Calculated properties

Q: What does HSE06 give for hexagonal LiCaSn in P6̄m2 (remark: doubtful: it includes the strain energy of another functional's geometry)?
A: The energy of formation is -0.6 eV per atom.

Task: estimate the PBEsol result for a tetragonal SrRhGe₃(100) slab in I4mm (6.6 Å film).
Answer: work function 3.8 eV

Q: What does PET-OMat-S (machine-learned potential) give for germanium replacing selenium (Ge_Se) in B3 beryllium selenide (1 in 27)?
A: The substitution energy is 4.5 eV.

Task: estimate the r2SCAN result for a neutral nickel vacancy defect (Vac_Ni) (next to 6 Au and 6 Ni) in trigonal Ni₇Au₂ in P3̄1m (27-atom cell).
Answer: density of states within about 0.4 eV of the Fermi level 1.079 states/eV per atom, spin polarisation near the Fermi level -69.98 % and largest spin moment on one atom 0.876 μB

Task: estimate the HSE06+D3(BJ) result for a neutral H interstitial in HfSn4S3Se7 in P3m1 (45-atom cell, from the pure elements) (remark: doubtful: it includes the strain energy of another functional's geometry).
Answer: defect formation energy 0.9 eV

Q: What does r2SCAN+D3(BJ) give for a two-dimensional (2D) nanosheet of rhombohedral YHBrI in R3m (1 layer)?
A: The energy of formation is -1.7 eV per atom.

Q: What does PBEsol give for a (101) surface slab of PtTe (about 14 Å thick, with S for the outermost Te) (remark: doubtful: the gap is so narrow that the bands may be crossed or inverted)?
A: The theoretical band gap is 0.1 eV.

Q: What does optB88-vdW give for sulfur replacing oxygen (S_O) in a sheet of NiO₂ (nickel(IV) oxide) (1 in 24) (remark: doubtful)?
A: The ionization potential is 8.2 eV.

Task: estimate the r2SCAN0+SOC result for scandium replacing lutetium (Sc_Lu) in C-type lutetium disilicate (10% Sc).
Answer: theoretical widest gap near the Fermi level 7.593 eV and theoretical gap between filled and empty levels 7.593 eV
When undoped Lu2Si2O7 (C2/m) is measured, the optical gap is 7.15 eV (10 K, exciton peak in synchrotron VUV luminescence excitation).

Q: What does r2SCAN give for titanium replacing vanadium (Ti_V) in rhombohedral Hf₂Nb₂VC₅ in R3m (1 in 4)?
A: The lattice constant a is 3.182 Å, the lattice constant c is 38.74 Å, the mean distance from the doped site to its 6 nearest neighbours is 2.193 Å and the change in volume per atom is 0.565 %.

Task: estimate the r2SCAN result for Si3Ge2Sn in Cm.
Answer: hole mass (harmonic mean over directions) 0.147 m_e

Task: estimate the LDA result for a neutral germanium self-interstitial (Geᵢ) in trigonal Si₃CGe₂ in P3m1 (24-atom cell, from the pure elements) (remark: doubtful: it includes the strain energy of another functional's geometry).
Answer: defect formation energy 0.1 eV